Computed values

(112̄1) Hf₃Sc surface [P6₃/mmc]
functional: r2SCAN meta-GGA
WF: 3.5 eV

LiSbTeO6 [P-31c]
functional: r²SCAN's bands fitted to HSE06's (with spin-orbit coupling)
bandgap of the input band structure (HSE06 with SOC): 4.36 eV

BaAl2Sb2O7 [R32], gap: HSE06, wavelength: 589, thickness: 500
functional: r²SCAN with independent particles and HSE06's gap
spread in the absorption edge across light polarizations: 0.23 eV
linear absorption coefficient at a wavelength of 589 nm: 0.00 per μm
theoretical maximum solar cell efficiency for a film 500 nm thick: 0.0 %
ion-clamped dielectric constant within the independent-particle approximation (IPA): 3.26
Abbe value: 26.6

(0001) Al₂Zn surface [P3̄m1]
functional: r2SCAN meta-GGA
surface energy σ: 0.8 J/m^2

rutile TiO2 [P42/mnm]
functional: evGW0
computed Eg: 3.8 eV
expt.: band gap = 3.0 eV (rutile)

Ni4InSb [P-6m2]
functional: r2SCAN meta-GGA
ΔEf: -0.1 eV per atom

Mn₁₂Dy₂P₇ [P6̄]
functional: r2SCAN meta-GGA
K0: 89 GPa

V₃Ti₂Li₅O₁₀ [P1̄]
functional: r²SCAN+U
remark: the magnetic order is undecided
net magnetization: 0.1 μ_B/atom

bismuth-II
functional: r2SCAN meta-GGA
plasma frequency anisotropy ωp,mid/ωp,max along the principal axes: 0.92
planar-surface αs: 19 %
visible light transmission (VLT) at 200 nm film thickness: 0.00 %
LSPR quality factor −ε′/ε″ (λ = 555 nm): 1.36
optical reflectance for 555 nm light: 79 %
absolute reflectance anisotropy between polarizations at 555 nm: 20 points

AlSc₃O₆ [R3̄]
functional: HSE06 hybrid DFT
computed Eg: 6.3 eV

bcc Fe [Im-3m], (321) surface
functional: r2SCAN meta-GGA
WF: 4.3 eV
expt.: Fe (Im-3m): work function = 4.31 eV (recommended value for pure surface)

Y3Ni4Zn2 [Amm2], compare: mixture
functional: GGA-PBEsol
V_PBEsol: 16.63 Å3/atom
E_form at the PBEsol level: -0.411 eV per atom

Pd₄Co₃ [C2/m], gap: HSE06, wavelength: 365, period: 100, width: 30, height: 150
functional: Meep, on PBEsol
WGP ER (λ = 365 nm): 26.3 dB
pass-axis transmittance of the wire grid at 365 nm: 70 %

C15 yttrium dialuminide
functional: r2SCAN meta-GGA
computed Eg: 0.0 eV
expt.: band gap = 0 eV (a metal, no gap)

Ag₂Li₂Na [P4/mmm]
functional: r2SCAN meta-GGA
ΔEf: 0.0 eV per atom

Zn₄CdSe₅ [I4̄m2]
functional: Boltzmann equation in r²SCAN+rVV10
wave-like tunneling fraction of the lattice thermal conductivity at room temperature from the Boltzmann transport equation with r2SCAN: 2.09 %
max-to-min anisotropy ratio of the phonon thermal conductivity at room temperature from r²SCAN BTE calculations: 1.62
worst-direction phonon thermal conductivity kph at room temperature (Boltzmann transport, r2SCAN): 5.03 W m-1 K-1
⟨Γ/ω⟩ (phonon BTE, r2SCAN, 300 K): 1.47 %
BTE-calculated mean phonon thermal conductivity κph at room temperature using the r²SCAN functional: 7.09 W m-1 K-1

ZnGdRbO₃ [Cmcm]
functional: r²SCAN, with HSE06's ε∞
maximum phonon frequency ω_max at Γ (with NAC): 596 1/cm

SnRhS [P2₁/c]
functional: AMSET without the carriers' screening of phonons (r²SCAN's bands fitted to HSE06's, with spin-orbit coupling)
ratio of POP to total scattering rate for holes in the pristine crystal at T = 600 K: 94 %
thermoelectric power factor (PF) anisotropy ratio, best/worst axis, with hole doping optimized for the best axis (AMSET, T = 600 K): 1.3
p-type PF_max (AMSET, best axis, 600 K): 68.0 μW/(cm K²)
σ (p = 10¹⁹ cm⁻³, 600 K, AMSET): 149 S/cm
AMSET-calculated mobility at 600 K for a hole concentration of 10¹⁹ cm⁻³: 92 cm² V⁻¹ s⁻¹

SnAl₄S₈ [R3m]
functional: HSEsol
remark: without LO-TO splitting
maximum zone-center phonon frequency (no LO-TO splitting): 473 1/cm

Ti₄CuSe₈ [F4̄3m]
functional: r²SCAN+rVV10
remark: the magnetic order is undecided
net magnetization: 0.0 μ_B/atom

In₄CdP₄S [R3m]
functional: r²SCAN+rVV10
modulus of elasticity in shear: 30 GPa
Young's modulus: 78 GPa

Y3Ni2Cu9 [Immm]
functional: r2SCAN meta-GGA
hyperbolic window width ΔE: 0.00 eV
C*ab: 5
L* value: 81.2
CIE a*: 3
color coordinate b*: 4
lowest plasma energy ħω_p over all polarisations: 2.97 eV

(101̄0) Nb₂Ba₄O₉ surface [P6̄2m]
functional: r2SCAN meta-GGA
surface energy σ: 0.9 J/m^2

chalcopyrite CuGaTe2 [I-42d]
functional: r²SCANh
electronic dielectric constant: 9.94
lowest Γ-point optical vibrational wavenumber: 60 1/cm
maximum phonon frequency ω_max at Γ (with NAC): 221 1/cm
expt.: electronic permittivity = 8 (chalcopyrite, from refractive index squared)